Calculated properties

[DFT (PBE)] Au3In2 (space group P-3m1), -2.4% biaxial strain in the (0001) plane: density of states within about 0.2 eV of the Fermi energy = 0.300 states/eV per atom, strain energy per atom = 11.05 meV atom⁻¹, avg. in-plane stress (+ = tension) = -2.707 GPa
[GFN1-xTB (tight binding)] In₆PAs₅ (space group No. 156), (0001) biaxial strain, ε = -1.2% (remark: without LO-TO splitting): ω_max(Γ) = 340 1/cm
[DFT (PBEsol)] cubic KSnI₃, under an applied pressure of 4 GPa (remark: doubtful: the k-mesh, or the interpolation on it, may be too coarse): lowest Γ-point phonon frequency excluding acoustic modes (imaginary reported as negative) = -34.71 1/cm
[DFT (PBE)] PdPt₂Te₃ (space group No. 36): average volume per atom = 22 Å³ per atom
[DFT (PBE)] IrCuAl (space group Fmmm), on the lattice of CoCuAl: density of states within about 0.2 eV of the Fermi energy = 0.526 states/eV per atom
[DFT (PBE)] 21R-SiC (space group No. 160), (0001) biaxial strain, ε = -1.6%: electron band mass = 0.51 mₑ; vs measured: unstrained SiC (α, P63mc): electron mass 0.6 m_e (averaged effective mass)
[DFT (PBEsol)] InGaN₂ (space group No. 156), under uniaxial strain of +2.4% in the [0001] direction: average volume per atom = 14 Å³ per atom
[DFT (PBEsol)] Ta₅As₆ (space group No. 193): formation energy from the elements = -0.2 eV atom⁻¹
[DFT (PBEsol)] IrSn₂ (space group No. 225): average volume per atom = 21 Å³ per atom; vs measured: volume 21.22 Å³/atom (diffraction)
[DFT (PBE)] CsPbCl3 (space group I4/mcm): calculated density = 4.037 g/cc, mean nearest-neighbour distance = 3.036 Å, a = 7.962 Å, c = 11.59 Å, Cl-site bond length averaged over the 2 nearest neighbours = 2.893 Å; vs measured: CsPbCl3 (cubic perovskite, Pm-3m): density 4.168 g/cm³ (323 K, X-ray density)
[DFT (PBEsol)] Au₃Ag₂Cu₂Al₂ (space group No. 156), under an applied pressure of 4.5 GPa: average volume per atom = 15 Å³ per atom
[PBE+D3(BJ)] In₃GaSe₂S₂ (space group No. 156), (0001) biaxial strain, ε = -1.5%: strain energy per atom = 3.622 meV atom⁻¹, avg. in-plane stress (+ = tension) = -1.437 GPa
[DFT (PBEsol)] VOBr, sheet, +4% uniaxial strain along a shortest lattice vector: density of states within about 0.2 eV of the Fermi energy = 0.737 states/eV per atom, spin polarization near the Fermi level = 100 %, largest single-site spin moment (m_max) = 1.844 μB
[DFT (PBEsol)] ZnO (space group No. 216) (remark: without LO-TO splitting): ω_max(Γ) = 385 1/cm; vs measured: ZnO (P63mc): highest zone-centre phonon 552 cm⁻¹ (the silent B1 mode, at 10 K, by inelastic neutron scattering, on a single crystal)
[r2SCAN meta-GGA] Al2NP (space group P3m1): formation energy from the elements = -0.8 eV atom⁻¹
[vdW-DF-C09] PbSnBr₆ (space group No. 149) (remark: without LO-TO splitting): ω_max(Γ) = 200 1/cm